Computed values

We ran DFT-HSE06 on SrCaCr(PO4)2 (P-1) and found that its calculated smallest direct band-gap energy Eg,dir is 4.96 eV.
When 51R-SiC is calculated with DFT-HSE06, the calculated smallest direct band-gap energy Eg,dir is 4.17 eV and the calculated E_gap with SO coupling is 2.92 eV. As measured, SiC (3C, F-43m) has a smallest direct gap of 6.0 eV (298 K). As measured, SiC (8H, P63mc) has a band gap of 2.86 eV (indirect, exciton gap).
We ran DFT-r2SCAN on YTa3O9 (P2_1/m) and found that its calculated smallest direct band-gap energy Eg,dir is 4.05 eV and its calculated E_gap with SO coupling is 3.86 eV.
When KNaCd2Br6 (R3) is calculated with DFT-HSE06, the calculated smallest direct band-gap energy Eg,dir is 3.07 eV and the calculated E_gap with SO coupling is 2.99 eV.
We ran DFT-HSE06 on Li2Ga2Se3S (C2) and found that its calculated smallest direct band-gap energy Eg,dir is 3.39 eV and its calculated E_gap with SO coupling is 3.33 eV.
We ran r2SCAN+rVV10 on Ta4S9Cl8 (I4mm) and found that its calculated smallest direct band-gap energy Eg,dir is 1.45 eV and its calculated E_gap with SO coupling is 1.39 eV.
We ran r2SCAN+rVV10 on CuSn(NH3)2(OH)6 (P-1) and found that its calculated smallest direct band-gap energy Eg,dir is 2.02 eV and its calculated E_gap with SO coupling is 1.99 eV.
When Ca3Ag2Zn2P4 (P-3m1) is calculated with DFT-HSE06, the calculated smallest direct band-gap energy Eg,dir is 0.09 eV, the calculated E_gap with SO coupling is 0.08 eV and the calculated direct gap Eg,dir with spin-orbit coupling included is 0.08 eV.
When YbCd4O(BO3)3 (Cm) is calculated with DFT-HSE06, the calculated smallest direct band-gap energy Eg,dir is 3.88 eV.
When AgCl2 (C2/m) is calculated with DFT-HSE06, the calculated smallest direct band-gap energy Eg,dir is 1.48 eV.
When C12H11Br2HgN9O (P-1) is calculated with r2SCAN+rVV10, the calculated smallest direct band-gap energy Eg,dir is 3.30 eV and the calculated E_gap with SO coupling is 3.25 eV.
We ran DFT-HSE06 on SbSeI (P2_1/m) and found that its calculated smallest direct band-gap energy Eg,dir is 1.75 eV, its calculated E_gap with SO coupling is 1.27 eV and its calculated direct gap Eg,dir with spin-orbit coupling included is 1.50 eV. Experimentally, SbSeI (Pnma) has a band gap of 1.7 eV (powder, diffuse reflectance).
When CaFeTeO6 (P-31c) is calculated with r2SCAN+U, the calculated smallest direct band-gap energy Eg,dir is 0.58 eV and the calculated E_gap with SO coupling is 0.46 eV.
We ran DFT-r2SCAN on RbCuH2 (Fd-3m) and found that its calculated smallest direct band-gap energy Eg,dir is 2.37 eV.
We ran DFT-HSE06 on Rb2S2 (P-62m) and found that its calculated smallest direct band-gap energy Eg,dir is 2.83 eV and its calculated E_gap with SO coupling is 2.66 eV.
We ran DFT-HSE06 on LiSrPuBr6 (P-31c) and found that its calculated smallest direct band-gap energy Eg,dir is 3.46 eV.